Benchmark for MnCrO4 (Cmcm)

Volume
- calculated, r2SCAN+rVV10: 11.82 Å³/atom
- calculated, DFT (PBE): 12.42 Å³/atom
- calculated, r2SCAN+U: 12.66 Å³/atom
- calculated, PBE+U: 13.6 Å³/atom
- calculated, DFT (r2SCAN): 12.2 Å³/atom
- lab: 12.84 Å³/atom (298 K, diffraction)